Simulation summary

With WC, we obtain for Cu₁₀Hg₄AlGa (space group Cmmm) (remark: doubtful: it includes the strain energy of another functional's geometry) a ΔH_mix relative to Cu₅Hg₂Al (I4/mmm) and Cu₅Hg₂Ga (I4/mmm) of 0.430 meV atom⁻¹.
With GGA-PBEsol, we obtain for Hf substituting for Sc in Sc₃GaO₆ (space group R-3) (1 in 12) a substitution energy of 1.92 eV.
With PET-OMat-S (machine-learned potential), we obtain for Co3NiGe8 (space group C2) a bulk modulus of 119 GPa.
Calculations on NbCuTe₂(001) surface (space group P2₁/m) (6.9 Å film) with HSE yield a density of states N(E) averaged over approximately E_F ± 0.2 eV of 0.153 states/eV per atom.
With PBEsol+SOC, we obtain for BaSrCaRuO₆ (space group F-43m) (remark: not the ground state) a net magnetization of 0.19 μB per atom.
With r²SCAN, we obtain for Zr₈Au(100) surface (space group I4/mmm) (9.6 Å film) a γ_surf of 1.81 J/m².
As measured, Li2MgSnSe4 (orthorhombic) has a density of 3.867 g/cm³ (calculated from X-ray cell). Calculations on Li2MgSnSe4 (space group Pc) with r²SCAN yield a volumetric mass density of 3.798 g cm⁻³, a ⟨d_NN⟩ of 2.539 Å, an a-axis lattice constant of 6.792 Å, a b lattice parameter of 7.202 Å, a c-axis lattice parameter of 10.82 Å and a β (conventional cell) of 128.7 deg.
Calculations on HgSnBi₂(11-20) surface (space group R-3m) (6.6 Å film) with rev-vdW-DF2 yield a γ_surf of 0.45 J/m².
With HISS, we obtain for FrLiMgTe₂(100) surface (space group I-4m2) (11.5 Å film) (remark: doubtful: the cells may differ in a second way, such as a distortion that only some of them made, so their differences needn't come from the stated change) a computed min. direct gap of 2.517 eV.
Calculations on Ca₅Pd₂ (space group C2/c) with r2SCAN-L yield a density of states N(E) averaged over approximately E_F ± 0.4 eV of 0.606 states/eV per atom.
In the lab, WSSe (P3m1) shows an optical gap of 1.89 eV (film, 1 layer, 4 K, reflectance contrast and photoluminescence). Calculations on a 2D sheet of WSSe (space group Pmma) (1 layer) with HSE06+D3(BJ) yield a computed VBM–CBM gap of 2.13 eV.
With r²SCAN, we obtain for a (110) slab of La₂AlSi (about 10 Å thick (on the ordered crystal's own axes)) an electron work function of 2.68 eV.
Calculations on Cs₄CrTe₄(110) surface (space group I-42m) (5.3 Å film) with BEEF-vdW yield a VBM depth below vacuum of 3.61 eV.
Calculations on Sb substituting for Te (site 3 of 4) in Cd6SSeTe4 (space group P3m1) (1 in 12) with r2SCAN+D4 (remark: doubtful: the moment doesn't fit the electron count, so bands are partly filled on this k-mesh) yield a net spin magnetisation per cell of 0.556 μ_B and a maximum atom-resolved spin moment of 0.130 μ_B.
With GGA-PBEsol, we obtain for a neutral Te-on-Se antisite (site 4 of 8) in a sheet of Mo5Se8Te2 (30-atom cell) (remark: doubtful) a conduction band minimum below the vacuum level of 3.67 eV.
Calculations on a neutral vacant Sc site (site 2 of 3) in YSc₅N₆ (space group P4/mmm) (48-atom cell) with r²SCAN (remark: doubtful: the moment doesn't fit the electron count, so bands are partly filled on this k-mesh) yield a computed widest gap in the density of states around E_F of 0.468 eV and a computed E_gap (HOMO-LUMO) of 0.000 eV.
With HSE, we obtain for Sn₄S₆SeTe (space group Cm) a computed widest gap in the density of states around E_F of 0.922 eV and a computed E_gap (HOMO-LUMO) of 0.922 eV.
With vdW-DF-cx, we obtain for As substituting for Sn (site 3 of 3) in AuCuSn₂ (space group P-1) (1 in 12) a density of states N(E) averaged over approximately E_F ± 0.4 eV of 0.371 states/eV per atom.
With r²SCAN, we obtain for BGe₅N₈ (space group P1) (close pair) an a-axis lattice constant of 5.781 Å, a b lattice parameter of 8.003 Å, a c-axis lattice parameter of 8.018 Å and a shortest B–B distance of 3.002 Å.
Calculations on Ag₂CdSiS₄(100) surface (space group I-42m) (13.8 Å film) with r²SCAN yield a VBM depth below vacuum of 6.25 eV.
With GGA-PBEsol, we obtain for Se substituting for Br in SnZrBr₆ (space group R-3) (1 in 24) (remark: doubtful: the moment doesn't fit the electron count, so bands are partly filled on this k-mesh) a net spin magnetisation per cell of 0.737 μ_B and a maximum atom-resolved spin moment of 0.162 μ_B.
Calculations on a neutral vacant In site (site 3 of 3) in In₃Ga₂N₅ (space group Cm) (30-atom cell, from the pure elements) with MACE-MPA-0+D3(BJ) (machine-learned potential) yield a defect formation enthalpy ΔH_f of 5.57 eV.
With GGA-PBEsol, we obtain for NaSO₄(001) surface (space group P-1) (17.3 Å film) a conduction band minimum below the vacuum level of 3.37 eV.
Calculations on a neutral Sc-on-In antisite in Sc4InN3 (space group P63/mmc) (48-atom cell) with r²SCAN yield an average outward movement of the atoms coordinating the defect site of 0.034 Å and a maximum displacement of a host atom from its unrelaxed position of 0.096 Å.
With HSE, we obtain for Dy substituting for Y in YPt2Ni3 (space group P6/mmm) (1 in 6) (remark: doubtful: the cells may be in different spin or electronic states, so their differences needn't come from the stated change) a density of states N(E) averaged over approximately E_F ± 0.4 eV of 0.415 states/eV per atom, a spin polarisation in the vicinity of the Fermi level of -42.22 % and a net spin magnetisation per cell of 20.38 μ_B.
With DFT-LDA, we obtain for Ni substituting for Ti (12-fold site) in Ti₅Se₄ (space group I4/m) (1 in 15) a density of states N(E) averaged over approximately E_F ± 0.4 eV of 0.802 states/eV per atom.
With optB88-vdW, we obtain for Co₂AlSi₂ (space group P-3m1) a density of states N(E) averaged over approximately E_F ± 0.4 eV of 0.340 states/eV per atom.
Calculations on RbSb₂(110) surface (space group C2/m) (15.9 Å film) with mBEEF (remark: doubtful: it includes the strain energy of another functional's geometry) yield a γ_surf of 0.49 J/m².
With GGA-PBEsol, we obtain for TiCuGeSi(100) surface (space group P4/nmm) (3.6 Å film) a density of states N(E) averaged over approximately E_F ± 0.2 eV of 0.472 states/eV per atom.
With PET-OMat-S (machine-learned potential), we obtain for ZnPb2SnSe2S2 (space group P21/m) a bulk modulus of 21 GPa.
Calculations on BaRuCoO₅(110) surface (space group C2/c) (10.4 Å film) with GGA-PBEsol (remark: doubtful) yield a net magnetization of 0.20 μB per atom.
Calculations on KNaCd₂Sb₂(11-20) surface (space group P-3m1) (4.8 Å film) with r²SCAN yield a γ_surf of 0.36 J/m².